compound & space group & system & method & remark & calculated bandgap [eV] & expt. \\
\hline
SrV2O6 & C2/m & - & DFT-r2SCAN & - & 2.83 & - \\
Sc6SiSe5 & C2/m & - & DFT-PBEsol & - & 0.00 & - \\
Nb3Au2 & - & (110) film, about 10 Å thick & DFT-HSE06 & - & 0.00 & - \\
CoSe2 & Fd-3m & - & DFT-HSE06 & - & 0.00 & CoSe2 (Pa-3): band gap 0 eV (a metal, no gap) \\
SrY2Te4 & Cmcm & - & DFT-HSE06 & - & 1.13 & - \\
InGa3Te2Se2 & P1 & - & rev-vdW-DF2 & doubtful: the gap is so narrow that the bands may be crossed or inverted & 0.14 & - \\
MnIrCoAl(110) slab & F-43m & 8.3 Å thick & DFT-HSE06 & - & 0.00 & - \\
CaZnPH & P63mc & - & BLYP & - & 1.11 & - \\
FrAgSnCl5F & P1 & - & DFT-HSE06 & doubtful: two programs disagree under PBEsol & 3.65 & - \\
HfRhPdSn(110) slab & F-43m & 4.6 Å thick & v2-sregTM & - & 0.00 & - \\
Cs2CuNbS4 & Fddd & - & DFT-HSE06 & - & 3.08 & - \\
Fe2C & - & slab cut parallel to the (010) plane, thickness ~10 Å, Ni replacing the outermost Fe atoms & DFT-HSE06 & - & 0.00 & - \\
Au4In4TeSe7 & Pm & - & DD-RSH-CAM & - & 2.41 & - \\
TaSn3S4Se4 & Pm & two-dimensional structure, 2 layers thick & HISS & - & 0.00 & - \\
Ba4ZrTaRu2O12 & R-3m & - & BEEF-vdW & - & 0.00 & - \\
NaCaP(110) slab & F-43m & 9.5 Å thick & sX-LDA & - & 1.39 & - \\